{"compound": "BaSiSb2O8", "space_group": "C2/m", "system": "fixed BaSiP2O8 cell", "method": "HSE", "calculated minimum vertical band gap [eV]": 3.230}
{"compound": "rhombohedral perovskite lanthanum gallate", "observed": "LaGaO3 (Pnma): band gap 4.4 eV", "method": "HSE", "calculated minimum vertical band gap [eV]": 5.673}
{"compound": "rubidium magnesium zinc arsenide (RbMg2Zn2As3)", "space_group": "P-4m2", "method": "HSE", "calculated minimum vertical band gap [eV]": 1.805}
{"compound": "columbite-type tin dioxide", "system": "uniaxial strain ∥ [001]: +2.4%", "observed": "SnO2 (Pbcn): band gap 3.74 eV (film, optical transmission)", "method": "TASK", "calculated minimum vertical band gap [eV]": 2.890}